DFT results

compound, measured, method, cell volume per atom [Å³/atom]
body-centered cubic metallic silver, "Ag (Fm-3m): volume = 17.05 Å³/atom (293 K, diffraction)", MACE-MPA-0 (machine-learned potential), 18